Simulation summary

When ZrOSe (P4/nmm) is calculated with r2SCAN+rVV10, the bulk modulus is 65 GPa. When La$_{3}$Pd$_{4}$H$_{12}$ (Im-3m) is calculated with r2SCAN, the bulk modulus is 99 GPa. We ran r2SCAN on Zr$_{2}$TaWC$_{4}$ (R-3m) and found that its bulk modulus is 294 GPa. We ran r2SCAN on Fe$_{8}$Co$_{16}$Sn$_{7}$B (Fm-3m) and found that its bulk modulus is 188 GPa. We ran r2SCAN on RuTaO$_{4}$ (C2/m) and found that its bulk modulus is 225 GPa. When CeRu2P2 (I4/mmm) is calculated with r2SCAN, the bulk modulus is 140 GPa. When LiCo3O6 (C2/m) is calculated with r2SCAN, the bulk modulus is 84 GPa. When CoSi (P213) is measured, the bulk modulus is 207 GPa. When CoSi (Pnma) is calculated with r2SCAN, the bulk modulus is 194 GPa. When Pa$_{2}$GeO$_{6}$ (P-1) is calculated with r2SCAN, the bulk modulus is 94 GPa. We ran r2SCAN+U on BaCu$_{2}$O$_{4}$ (P4/mbm) and found that its bulk modulus is 62 GPa. When Ho$_{4}$HgS$_{2}$ (Cmcm) is calculated with r2SCAN, the bulk modulus is 84 GPa. We ran r2SCAN+U on ilmenite NiTiO3 (R-3) and found that its bulk modulus is 201 GPa. We ran r2SCAN+U on thortveitite-type Mn2P2O7 (C2/m) and found that its bulk modulus is 126 GPa. When scandium tungstate (Sc$_{2}$W$_{3}$O$_{12}$) (Pbcn) is calculated with r2SCAN, the bulk modulus is 35 GPa. We ran r2SCAN+rVV10 on NaSr$_{5}$Ca$_{2}$MnMo$_{7}$O$_{32}$ (P-4) and found that its bulk modulus is 73 GPa. When KNaSr$_{2}$Ir$_{6}$Si$_{6}$ (P4mm) is calculated with r2SCAN+rVV10, the bulk modulus is 72 GPa. We ran r2SCAN on spinel magnesium indate and found that its bulk modulus is 148 GPa. We ran LDA on ThCu4Zn (F-43m) and found that its bulk modulus is 141 GPa. When La$_{2}$Pd$_{6}$B (R-3m) is calculated with r2SCAN, the bulk modulus is 125 GPa. We ran r2SCAN+U+rVV10 on TlFe(CO$_{3}$)(SeO$_{3}$) (P1) and found that its bulk modulus is 54 GPa. When WNiB (P-62m) is calculated with r2SCAN, the bulk modulus is 333 GPa. We ran r2SCAN on Hf$_{12}$Ti$_{35}$Be (Amm2) and found that its bulk modulus is 114 GPa. Measurements on PbMoO4 (I41/a) find a bulk modulus of 64 GPa (scheelite, 298 K, isothermal, K' fixed at 4, high-pressure X-ray diffraction). We ran r2SCAN+rVV10 on wulfenite (lead molybdenum oxide) and found that its bulk modulus is 80 GPa. When Zr$_{3}$Pt$_{10}$Au$_{2}$ (P3m1) is calculated with PBEsol, the bulk modulus is 239 GPa.